formula, symmetry, method, result, lab value
CuAlTeSe, Cc, HSE06, theoretical Eg (direct) 2.18 eV; theoretical band-gap energy (incl. SOC) 2.07 eV; ρ 5.00 g/cm3; formation energy with respect to competing phases 16 meV per atom, -
Ca₂ZrO₄, #12, r2SCAN, theoretical Eg (direct) 3.63 eV, -
BiInO3, Pna21, r2SCANh, theoretical Eg (direct) 4.33 eV; theoretical band-gap energy (incl. SOC) 3.78 eV; ρ 8.79 g/cm3, -
GaAsO₄, #20, r2SCANh, theoretical Eg (direct) 5.22 eV; theoretical band-gap energy (incl. SOC) 5.22 eV; ρ 3.88 g/cm3; formation energy with respect to competing phases 13 meV per atom, "GaAsO4 (hexagonal, P3121): density = 4.2 g/cm³ (calculated from X-ray cell)"
Sr3CaN2Cl2, Cm, HSE06, theoretical Eg (direct) 2.98 eV, -
Sc₂MoO₆, #150, r2SCAN, theoretical Eg (direct) 2.81 eV, -
BaMnTeO₆, #149, HSE06, theoretical Eg (direct) 4.27 eV; theoretical band-gap energy (incl. SOC) 4.25 eV, -
beta-GeS₂, #14, HSE06+D3, theoretical Eg (direct) 3.50 eV; ρ 3.07 g/cm3; formation energy with respect to competing phases 13 meV per atom, density = 2.935 g/cm³ (α (high-temperature form))
Al10Si2O19, Pm, HSE06, theoretical Eg (direct) 5.80 eV, -
BaGe₂O₅, #55, HSE06, theoretical Eg (direct) 3.44 eV; theoretical band-gap energy (incl. SOC) 2.94 eV; ρ 5.99 g/cm3; formation energy with respect to competing phases 207 meV per atom, -
RbTl₃O₅, #62, r2SCANh, theoretical Eg (direct) 1.08 eV; theoretical band-gap energy (incl. SOC) 1.07 eV; ρ 8.61 g/cm3; formation energy with respect to competing phases -6 meV per atom, -
ZnTe, F-43m, r2SCAN, theoretical Eg (direct) 1.78 eV, band gap = 2.39 eV (2 K)
Mg₂Ge₃O₈, #12, HSE06, theoretical Eg (direct) 5.72 eV, -
Cs₂NaNbSe₄, #70, HSE06, theoretical Eg (direct) 2.79 eV, -
BeZnSi2As4, I-4, HSE06, theoretical Eg (direct) 1.77 eV; ρ 4.42 g/cm3; formation energy with respect to competing phases 13 meV per atom, -
Cu₂NiGeO₅, #12, r2SCAN+U, theoretical Eg (direct) 1.66 eV, -